First-principles data

MoP (P63/mmc), +1.5% uniaxial strain along [1-100] | PBEsol | E(ε) − E(0): 2.661 meV per atom | stress along the uniaxial loading direction (positive for tension): 4.111 GPa
AgIn2 (R-3m) | r2SCAN+rVV10 | near-Fermi-level density of states (DOS, window half-width ≈ 0.2 eV): 0.361 states/eV per atom | Fermi-surface average of vF: 12.00 10⁵ m/s
Al3BN4 (P3m1) | PET-MAD-S 1.6 (machine-learned potential) | average volume per atom: 9.3 Å3/atom
CuGaO2 (Cmc21), under biaxial strain of +1% in the (001) plane | rev-vdW-DF2 | average volume per atom: 11.8 Å3/atom; vs experiment: unstrained CuGaO2 (R-3m): volume 11.32 Å³/atom (diffraction)
2H-CuInO2 (P63/mmc) | PET-OMat-S (machine-learned potential) | average volume per atom: 14.2 Å3/atom; vs experiment: CuInO2 (R-3m): volume 13.60 Å³/atom (diffraction)
Ti2CO2 (I-4m2), at 4 gigapascals | PBE | average volume per atom: 12.4 Å3/atom
HfTiO4 (R-3m), lattice fixed to that of HfZrO4 | PBE | electron band mass: 1.22 m₀
Ti5SiN8 (F-43m) | PBE | hole conductivity effective mass (directional harmonic mean): 0.619 m₀
MnCoP (Pnma) | PBEsol | net spin moment: 0.90 Bohr magnetons per atom; vs experiment: saturation moment per atom 1 μB (approximate)
pyrochlore La2Ti2O7 (Fd-3m) | LDA | calculated direct band gap: 2.825 eV; vs experiment: La2Ti2O7 (monoclinic perovskite, P21): band gap 3.8 eV
paraelectric LiNbO3 | GW (G0W0 from PBE) | calculated direct band gap: 3.853 eV; vs experiment: LiNbO3 (R3c): smallest direct gap 3.9 eV (single crystal, 298 K, direct transition)
Ti4C3N (Pm-3m), -1.5% [001] uniaxial strain | GFN1-xTB (tight binding) | softest optical mode frequency at q = 0 (negative if unstable): 222.0 cm-1
NdAu2Sn2 (I4/mmm) | rSCAN | calculated band gap: 0.00 eV
GeS, sheet, +2% biaxial strain in its plane | rVV10 | E(ε) − E(0): 5.078 meV per atom | average in-plane stress σ2D (+ tensile, − compressive): 0.947 N/m
HfGeSi2O8 (I-4m2), -1.6% biaxial strain in the (001) plane | PBE | a: 6.342 angstrom | c-axis lattice parameter: 6.109 angstrom | density: 5.883 g/cm^3 | avg. NN distance rNN: 1.701 angstrom | shortest O–neighbor distance in the first coordination shell: 1.620 angstrom | maximum first-shell bond length around oxygen: 1.657 angstrom
cubic PbVO3 (Pm-3m) | r2SCAN | near-Fermi-level density of states (DOS, window half-width ≈ 0.2 eV): 0.302 states/eV per atom | spin polarization near the Fermi level: 99.89 % | maximum site-projected spin moment: 1.070 μ_B